How well do first-principles methods describe CH2N6O2 (P-1)?

### Volume
| source | value | notes |
|---|---|---|
| r2SCAN+rVV10 | 10.71 Å³/atom | calculated |
| lab | 11.54 Å³/atom | 293 K, diffraction |